Calculated properties

Crystal, Space group, System, lab value, Theory, Remark, Result
GaBN2, Pmma, -, -, DFT-LDA, -, calculated band gap 2.34 eV
chrome carbide, "P4/mbm, No. 127", -, -, DFT-LDA, -, density of states N(E) averaged over approximately EF ± 0.2 eV 0.940 states/eV per atom
Pb4SnSe2Te3, R3m, at 2 GPa, -, DFT (r2SCAN), -, average volume per atom 30.9 A^3/atom
Ba₄Hf₃RuO₁₂, "P4/mmm, No. 123", -, -, hybrid DFT (HSE06), -, total magnetic moment per atom 0.11 Bohr magnetons per atom
BaSr₂Hg₄, "Immm, No. 71", -, -, DFT (PBEsol), without LO-TO splitting, top zone-centre optical mode 117 cm^-1
copper gallium oxide, "Pna2₁, No. 33", -2.4% isotropic strain within the (010) plane, "unstrained CuGaO2 (Pna21): band gap 1.47 eV (powder, diffuse reflectance absorption edge)", DFT-LDA, doubtful: the gap is so narrow that the bands may be crossed or inverted, calculated minimum direct energy gap 0.183 eV
MnFe₄Pt₃, "Pmm2, No. 25", constrained to the MnFe₄Ni₃ lattice, -, HSEsol, doubtful: the cell isn't fully relaxed, calculated band gap 0.00 eV
C₅H₁₀N₂S₂, "C2/c, No. 15", -, -, HSE06+BSE, -, binding energy Eb of the lowest-energy direct exciton 1.785 eV; refractive index n at 589 nm with electron-hole interaction 1.873